Computed values

We ran PBE on a sheet of TiS2 and found that its ionization potential is 5.8 eV. When ZnCd6S7 [Cm] (applied [100]–[010] shear of +3.38%) is calculated with PBEsol, the hole conductivity effective mass (directional harmonic mean) is 0.306 m0, the strain energy is 2.316 meV atom⁻¹ and the shear stress component is 0.919 GPa. We ran MACE-MPA-0 (machine-learned potential) on CdTi4P4S [I4/mmm] (remark: without LO-TO splitting) and found that its maximum zone-center phonon frequency (no LO-TO splitting) is 338 cm-1. When a sheet of SnSSe is calculated with HSEsol (remark: doubtful), the ionization potential is 6.8 eV. We ran PBE on Zn2CaSb2 [P-3m1] and found that its DOS within ~0.2 eV of EF is 0.032 states/eV per atom. When a 2D sheet of ordered InCl0.5Br0.5 (strained +3% along both in-plane axes) is calculated with PBEsol (remark: doubtful), the ionization potential is 5.0 eV. When Cr4MgS8 [R3m] (+4.5% axial strain in the [11-20] direction) is calculated with SevenNet-l3i5 (machine-learned potential) (remark: doubtful), the strain energy is 7.976 meV atom⁻¹ and the uniaxial stress (+ tensile, − compressive) is 3.072 GPa. When Ti2ScKO6 [Amm2] is calculated with r²SCAN (remark: doubtful: it includes the strain energy of another functional's geometry), the E_form is -3.2 eV per atom. We ran PBEsol on niobium phosphide (NbP) [I41md] and found that its polycrystalline shear modulus in the Voigt-Reuss-Hill approximation is 111.3 GPa, its VRH Young's modulus is 282.4 GPa, its elastic stiffness constant C11 is 345.6 GPa, its elastic stiffness constant C12 is 168.9 GPa, its elastic stiffness constant C13 is 137.0 GPa and its elastic stiffness constant C33 is 274.6 GPa. Measurements on it find a C11 of 350 GPa (tetragonal non-centrosymmetric, single crystal, 77 K, ultrasound pulse-echo) and a C33 of 280 GPa (tetragonal, 1.8 K, ultrasound pulse-echo with density). We ran PBEsol on lanthanum silver oxysulfide (LaAgOS) [P3m1] and found that its cell volume per atom is 21 Å^3/atom. Experimentally, LaAgOS (P4/nmm) has a volume of 18.53 Å³/atom (diffraction). We ran r²SCAN on silver aluminum telluride (AgAlTe2) [I-42d] (+3% axial strain in the [100] direction) and found that its wavenumber of the lowest-lying optical phonon at the Brillouin zone centre (negative if imaginary) is 30.94 cm-1, its mean clamped-ion dielectric constant is 7.569 and its n_avg (long-wavelength limit, mean over directions) is 2.751. When Cr3Si-type Nb3Sb (+1% equibiaxial strain in (111)) is calculated with PET-OMat-S (machine-learned potential), the cell volume per atom is 19 Å^3/atom. Experimentally, unstrained Nb3Sb (Pm-3n) has a volume of 18.19 Å³/atom (diffraction). When ordered TiS0.5Se1.5 [P3m1] is calculated with PBE+D3(BJ), the E_form is -1.2 eV per atom. When AlIn2AsSb2 [P3m1] (under biaxial strain of +3% in the (0001) plane, other dimensions fixed) is calculated with r²SCAN+rVV10 (remark: doubtful: the gap is so narrow that the bands may be crossed or inverted), the calculated bandgap energy is 0.0 eV. We ran PBE+D3(BJ) on VMoW2S8 [Pmm2] (+0.75% equibiaxial strain in (010)) and found that its d_max from W to its first coordination shell is 2.407 angstrom and its strain perpendicular to the (010) plane is -0.231 %. We ran PBE+D3(BJ) on 1T-SnSe2 [P-3m1] (-2% biaxial strain in the (0001) plane) and found that its strain energy is 7.909 meV atom⁻¹ and its mean in-plane normal stress in the tension-positive convention is -2.499 GPa. When Fe2Ni3Zn [P4/mmm] is calculated with PBEsol, the lattice constant a is 2.519 angstrom, the unit-cell edge length c is 20.82 angstrom, the ρ_calc is 8.878 g/cc and the nearest-neighbor distance averaged over all atoms is 2.478 angstrom. We ran PBEsol on NaSbS3 [R3c] and found that its ρ_calc is 3.567 g/cc, its nearest-neighbor distance averaged over all atoms is 2.511 angstrom, its lattice constant a is 6.753 angstrom, its unit-cell edge length c is 17.04 angstrom and its mean bond length between the Sb site and its 6 nearest neighbours is 2.569 angstrom. When cadmium chloride (CdCl2) [Fm-3m] is calculated with LDA, the relative energy vs. the R-3m polymorph is 204.9 meV atom⁻¹. We ran PBEsol on NiAs-type ScTe [P63/mmc] (+3% biaxial strain in the (0001) plane) and found that its calculated bandgap energy is 0.0 eV. When Ba2TiSnO6 [P4mm] (on the lattice of Pb2TiSnO6) is calculated with rVV10, the elastic stiffness constant C11 is 228.1 GPa, the elastic stiffness constant C12 is 159.0 GPa, the elastic stiffness constant C13 is 91.40 GPa, the elastic stiffness constant C33 is 35.26 GPa and the elastic stiffness constant C44 is 66.17 GPa. We ran PBEsol on ordered CuIn0.5Ga0.5S2 [I-4] and found that its E_form is -0.6 eV per atom. We ran LDA on AlGaNP [P3m1] (-1% equibiaxial strain in (0001)) and found that its cell volume per atom is 15 Å^3/atom. When ordered CaSe0.5Te0.5 [R-3m] (under biaxial strain of -3% in the (10-10) plane, other dimensions fixed) is calculated with HSE06@PBE, the calculated bandgap energy is 2.3 eV.